First-principles data

* Rb2PoO3 in P21/c, temperature: 300: DFT (r2SCAN) κ_ph ∥ c (300 K, BTE, r2SCAN) 1.01 W/m-K
* CsPbBiS₃ in P3m1: r²SCAN+rVV10 mass density 6.14 g/cc, crystal binding energy relative to isolated atoms 3.45 eV atom⁻¹
* GeOsS in Pmn2₁: DFT (PBEsol) magnetic moment 0.00 μB per atom
* niobium oxide dichloride in Pmn2₁, gap: HSE06, wavelength: 589, thickness: 500: r²SCAN with independent particles and HSE06's gap, at long wavelengths independent-particle refractive index in the long-wavelength limit 2.21, static birefringence Δn (IPA) 0.479
* CsAsH₂ in Amm2, gap: HSE06, wavelength: 589, thickness: 500: r²SCAN+rVV10 calculated Kane energy parameter of the lowest vertical band-to-band transition 0.00 eV
* LaMgAs in P4/nmm: DFT (r2SCAN) magnetic moment 0.00 μB per atom
* lutetium tritelluride in Cmcm: r²SCAN+rVV10 magnetic moment 0.00 μB per atom
* SrPd₂Ag₃ in Amm2: DFT (r2SCAN) ρ(300 K) 7.0 μΩ·cm
* Zr₂MoTc₃ in P6₃/mmc: DFT (r2SCAN) enthalpy of formation -0.29 eV atom⁻¹
* Ti₂B₂C in R3̄m: r²SCAN, from the Fermi surface ⟨ħω_p⟩ 3.83 eV
* Be2VO3F3 in P21: DFT (r2SCAN) enthalpy of formation -3.03 eV atom⁻¹
* NiZn in Pmma: DFT (PBEsol) mean atomic volume 11.5 Å3/atom; vs expt.: NiZn (Pm-3m): volume = 12.30 Å³/atom (diffraction)
* ZnIBr in Pmmn: r²SCAN+D4 average electron effective mass 0.29 m₀
* KBaSb in F-43m: hybrid DFT (HSE06) calculated E_g 1.81 eV
* AcNbO3 in Pm-3m: DFT (r2SCAN) mass density 8.80 g/cc, energy relative to competing phases 210 meV atom⁻¹, crystal binding energy relative to isolated atoms 6.68 eV atom⁻¹, DOS(E_F) 0.31 per eV per atom
* Zr₃SiO₈ in I4̄2m: DFT (r2SCAN) mass density 5.54 g/cc, energy relative to competing phases 47 meV atom⁻¹